r2SCAN run on tetragonal Y₃ZrSn₂ (P-4m2, tetragonal) finished: energy of formation = -0.69 eV per atom
PBEsol run on Nb2CrMn (Fm-3m), -1% uniaxial strain along [001] finished: density of states within about 0.2 eV of the Fermi level = 0.793 states/eV per atom, mean Fermi velocity = 4.018 10⁵ m/s, energy relative to the unstrained cell = 1.590 meV/atom, uniaxial stress, positive in tension = -3.660 GPa
Tersoff (force field) run on Ge2Si (P3m1), -2.25% biaxial strain in the (0001) plane finished: energy relative to the unstrained cell = 13.96 meV/atom, mean in-plane stress, positive in tension = -4.716 GPa
HSE06 run on tetragonal Co₂NiAl (P4/mmm, tetragonal), under 3 GPa finished: lowest optical phonon at the zone centre (negative if imaginary) = 179.9 cm⁻¹
r2SCAN run on monoclinic SrZn₂Cl₄F₂ (C2/m, monoclinic) finished: mean electron mass = 0.46 electron masses
PET-MAD-S 1.6 (machine-learned potential) run on triclinic Li₂ZnGeTe₂Se₂ (P1, triclinic) finished: volume = 26.5 Å³ per atom
rSCAN run on hexagonal Ti₄AlSiC₂ (P-6m2, hexagonal) finished: volume = 13.3 Å³ per atom
r2SCAN run on monoclinic Y₆In₂GaP₃ (C2/m, monoclinic) finished: volume = 25.7 Å³ per atom
PBEsol run on cubic TlInPd₂F₆ (Fm-3m, cubic) finished: shear modulus (Hill average) = 17.86 GPa, Young's modulus (Hill average) = 50.02 GPa, highest zone-centre vibration of the computed cell = 447.6 cm⁻¹, energy of mixing from TlPdF3 and InPdF3 in the Pm-3m structure = -0.117 meV/atom, Poisson's ratio (Hill average) = 0.401, longitudinal speed of sound in a polycrystal = 3.925 km/s
r2SCAN+rVV10 run on monoclinic CaTi₂S₅ (C2, monoclinic) (remark: doubtful: it includes the strain energy of another functional's geometry) finished: energy of formation = -1.65 eV per atom
PBEsol run on VMnGa (I4mm) finished: elastic constant C13 = 143.9 GPa, elastic constant C33 = 285.5 GPa, elastic constant C44 = 93.69 GPa, Poisson's ratio (Hill average) = 0.297, longitudinal speed of sound in a polycrystal = 6.421 km/s, transverse speed of sound in a polycrystal = 3.448 km/s
r2SCAN run on triclinic MgGaAlSeS₂Te (P1, triclinic), +1.6% biaxial strain in (001), no Poisson relaxation finished: energy relative to the unstrained cell = 3.438 meV/atom, mean in-plane stress, positive in tension = 1.302 GPa
PBEsol run on cubic MgSn (Pm-3m, cubic) finished: volume = 23.5 Å³ per atom
PBEsol+D3(BJ) run on Na2CdI4 (Cmmm) finished: bulk modulus = 16 GPa
PBEsol+DMFT run on tetragonal HfPdZn₂ (P4/mmm, tetragonal) finished: calculated band gap = 0.00 eV
PBEsol run on cubic V₃SnN (Pm-3m, cubic) finished: bulk modulus = 218 GPa
HSE06 run on orthorhombic ordered Ta₁.₅Nb₂.₅Pt (Amm2, orthorhombic) finished: energy of formation = -0.28 eV per atom
PBEsol run on monoclinic Pb₆SeTe₅ (C2/m, monoclinic) finished: calculated smallest direct gap = 0.547 eV
optB88-vdW run on rhombohedral LuAgSSe (R-3m, rhombohedral) finished: calculated smallest direct gap = 1.451 eV
r2SCAN run on orthorhombic TiGe (Pnma, orthorhombic) finished: density of states within about 0.2 eV of the Fermi level = 0.298 states/eV per atom
PBEsol run on cubic Zr₆CuAg (Pm-3, cubic) finished: Poisson's ratio (Hill average) = 0.340, longitudinal speed of sound in a polycrystal = 4.675 km/s, transverse speed of sound in a polycrystal = 2.303 km/s, elastic Debye temperature = 283.8 K
HSE06 run on In2SnSTe2 (P3m1) finished: density of states within about 0.2 eV of the Fermi level = 0.057 states/eV per atom
r2SCAN+SOC run on Hf3V3C2N4 (P3m1), on the lattice of Ti3V3C2N4 finished: density of states within about 0.4 eV of the Fermi level = 0.399 states/eV per atom
HSE06 run on ZrO2 (Pca21), -0.5% biaxial strain in the (010) plane finished: calculated smallest direct gap = 5.660 eV [lab value: unstrained ZrO2 (monoclinic, P21/c): smallest direct gap = 5.3 eV (electron energy loss spectroscopy)]